- ferberite (FeWO4) (space group P2/c): r2SCAN calculated band gap 0.4 eV
- EuSe2 (space group I4/mcm): PBE calculated band gap 0.0 eV
- Hg3S2 (space group C2/m): HSE06 calculated band gap 2.3 eV
- Li2BaSiSe4 (space group I-42m): HSEsol calculated band gap 2.7 eV [measured: band gap = 2.47 eV (tetragonal)]
- Tl2AgVSe4 (space group Fddd): HSE06 calculated band gap 1.7 eV
- Bi2SiO4Cl2 (space group C2/c): r2SCAN+rVV10 calculated band gap 3.2 eV
- ThNH (space group P63/mmc): HSEsol calculated band gap 2.6 eV
- chalcopyrite ZnGeP2 (space group I-42d): DD-RSH-CAM with spin-orbit coupling calculated band gap 1.9 eV [measured: band gap = 2.0 eV (single crystal, absorption edge and electroreflectance)]
- BeInAlTe4 (space group I-4): r2SCAN+rVV10 calculated band gap 1.3 eV
- YCu3Te3 (space group R-3): HSE06 calculated band gap 1.3 eV [measured: YCu3Te3 (trigonal, P-3): band gap = 0.72 eV (thermal gap from conductivity)]
- Bi2O2S (space group I4/mmm): r2SCAN calculated band gap 1.2 eV
- Mn3NiN (space group I4/mcm): r2SCAN calculated band gap 0.0 eV
- SrCrHO2 (space group P4/mmm): HSE06 calculated band gap 2.7 eV
- V4Zn5 (space group I4/mmm): r2SCAN calculated band gap 0.0 eV
- NiCoO(PO4) (space group C2/c): r2SCAN calculated band gap 0.7 eV
- TlZnPS4 (space group I222): HSE06 calculated band gap 3.5 eV
- WSeS (space group R3m): r2SCANh calculated band gap 1.8 eV [measured: WSeS (R3m): optical gap = 1.84 eV (film, 1 layer, photoluminescence band centre)]
- Mn2V3O5 (space group Immm): r2SCAN+U calculated band gap 1.0 eV
- ordered BiI0.5Br0.5 (space group C2/m): r2SCAN+rVV10 calculated band gap 0.7 eV [measured: BiI0.5Br0.5 (alloy, C2/m): band gap = 0.1 eV (77 K, laser ARPES on cleaved)]
- Li2SiF6 (space group P312): DD-r2SCANH calculated band gap 15.6 eV
- Mg2BN2H (space group C2/m): HSE06 calculated band gap 4.3 eV
- Mn2Co4GeSi (space group P4/mmm): PBE calculated band gap 0.0 eV
- CsNdS2 (space group P63/mmc): HSE06 (remark: 4f levels left out) calculated band gap 3.0 eV
- Hg2CdZnSe4 (space group I-42m): HSE06 calculated band gap 0.8 eV
- Na2Au2In (space group R-3m): r2SCAN calculated band gap 0.0 eV
- YRhIr (space group Cmcm), spin-unpolarized: r2SCAN calculated band gap 0.0 eV
- CaMgZnAs2 (space group P3m1): an optimally tuned hybrid with spin-orbit coupling calculated band gap 1.6 eV
- TlBiCdSe3 (space group R3m): HSE06 calculated band gap 1.1 eV
- Li3TaS4 (space group Pmn21): DD-r2SCANH with spin-orbit coupling calculated band gap 4.8 eV
- NaUVO6 (space group P3): r2SCAN calculated band gap 2.0 eV
- VNF (space group P42/m): PBE calculated band gap 0.0 eV
- B4P2O11 (space group Cm): DD-r2SCANH calculated band gap 11.8 eV